Calculated properties

r2SCAN run on YAu₂AgGa₂ (P-3m1, #164) finished: intrinsic resistivity at 300 K = 30.0 micro-ohm cm
PET-OMAD-S (machine-learned potential) run on CaCuPtSi₂ (I-4m2, #119), +2.4% biaxial strain in the (001) plane finished: atomic volume = 16.8 A^3/atom
LDA run on Ca₃PbO₅ (P-43m, #215) finished: ΔHf = -2.41 eV per atom
PBEsol run on Mg2ZrPd (P4/mmm) finished: atomic volume = 18.6 A^3/atom
OFR2 run on Ru₁₀SiGe (C2/m, #12) finished: DOS within ~0.4 eV of EF = 1.056 states/eV per atom
PET-OMat-S (machine-learned potential) run on Ga3Al2Bi4Sb (P1) finished: atomic volume = 33.0 A^3/atom
r2SCAN run on MoN (P6₃/mmc, #194), at 4.5 GPa finished: atomic volume = 9.9 A^3/atom; vs lab value: MoN (P63mc) at ambient pressure: volume = 10.01 Å³/atom (diffraction)
r2SCAN+rVV10 run on YCuSnSe₂S (Cc, #9) finished: computed smallest valence-to-conduction band gap at the same k-point = 1.696 eV
LDA run on W₂MnRu (Fm-3m, #225) finished: net magnetization = 0.26 Bohr magnetons per atom
r2SCAN run on ScZrCu₂ (P4mm, #99) finished: atomic volume = 17.2 A^3/atom
PBEsol run on CaLaRuCu (Amm2, #38) finished: Hill shear modulus = 23.03 GPa, Young's modulus E in the Hill approximation = 60.97 GPa, Voigt-Reuss-Hill Poisson ratio ν_VRH = 0.324, longitudinal sound velocity vl (polycrystalline) = 3.719 km/s, transverse wave speed cT in a polycrystalline solid = 1.899 km/s, Debye temperature from elastic constants = 224.9 K
PBEsol run on Rb₂HfCl₄Br₂ (I4/m, #87) finished: compression modulus = 10 GPa
LDA run on WC-type MoP, +1.5% shear strain between [0001] and [11-20] finished: DOS within ~0.2 eV of EF = 0.381 states/eV per atom, average Fermi velocity = 6.344 10⁵ m/s, direction-averaged Drude plasma frequency = 5.598 eV, ρ0λ averaged over transport directions = 11.01 10⁻¹⁶ Ω m², strain energy = 1.804 meV per atom, shear stress component = 2.785 GPa
PBEsol run on HfCo₃ (Pm-3m, #221) finished: Debye temperature from elastic constants = 375.7 K
HSE06 run on ScZrN₂ (P4/mmm, #123) (remark: without LO-TO splitting) finished: maximum zone-center phonon frequency (no LO-TO splitting) = 523 cm-1
vdW-DF3-opt2 run on Mn₄GaAl (Cmmm, #65) finished: DOS within ~0.2 eV of EF = 1.019 states/eV per atom